Computed values

crystal & space group & case & measured & functional & result \\
\hline
Mg7S2Se2Te3 & R3m & -2.25% biaxial strain in the (11-20) plane, other dimensions held & - & HSE06 & theoretical smallest direct gap 2.388 eV; energy relative to the unstrained cell 9.771 meV/atom; mean in-plane stress, positive in tension -2.549 GPa \\
4BS (Pb$_{5}$SO$_{8}$) & - & biaxially strained by +2% in the (001) plane & - & HSEsol+SOC & theoretical smallest direct gap 3.177 eV \\
Ca$_{3}$TeO$_{6}$ & R$\bar{3}$, rhombohedral & - & - & HSE12s & theoretical smallest direct gap 6.525 eV; hole mass (harmonic mean over directions) 2.284 m_e \\
Rb$_{2}$GeClBr$_{5}$ & I4mm, tetragonal & biaxially strained by +0.8% in the (001) plane & - & r2SCAN & theoretical smallest direct gap 1.207 eV \\
SrMgZnF$_{6}$ & P312, trigonal & - & - & PBEsol & theoretical smallest direct gap 5.345 eV \\
Sr3Ca3SeTeS4 & C2 & - & - & HSE06 & theoretical smallest direct gap 3.288 eV \\
C$_{2}$N$_{4}$O$_{4}$S$_{3}$ & C2/c, monoclinic & - & - & DD-r2SCANH & theoretical smallest direct gap 3.780 eV \\
C$_{14}$H$_{6}$Br$_{2}$O$_{2}$ & P$\bar{1}$, triclinic & pressure: 2 GPa & - & r2SCANh & theoretical smallest direct gap 1.850 eV \\
CuAgSbO$_{3}$ & Pc, monoclinic & pressure: 5 GPa & - & r2SCAN50+SOC & theoretical smallest direct gap 5.669 eV \\
C$_{8}$H$_{18}$N$_{4}$O$_{6}$ & P2$_{1}$/c, monoclinic & pressure: 1 GPa & - & rVV10 & theoretical smallest direct gap 3.516 eV \\
Bi$_{2}$TaSbO$_{8}$ & P2/c, monoclinic & - & - & PBEsol & theoretical smallest direct gap 2.553 eV \\
BeO & P42/mnm & - & BeO (P63mc): band gap 10.59 eV (ground-state structure, not zinc-blende) & HSE06@PBE & theoretical smallest direct gap 9.087 eV \\
BaSnO3 & Pm-3m & at 12 GPa & BaSnO3 (cubic perovskite, Pm-3m) at ambient pressure: smallest direct gap 3.57 eV (single crystal, 300 K, STEM-EELS) & BLYP & theoretical smallest direct gap 1.740 eV \\
LaTlS$_{2}$ & R$\bar{3}$m, rhombohedral & in the unit cell of LaTlSe$_{2}$ & - & WC & theoretical smallest direct gap 2.438 eV \\
GaBP$_{2}$ & P3m1, trigonal & biaxially strained by -0.8% in the (11$\bar{2}$0) plane & - & HSE06 & theoretical smallest direct gap 1.215 eV \\
AuCl3 & P21/c & at 0.5 GPa & - & HSE06+D3 & theoretical smallest direct gap 2.640 eV \\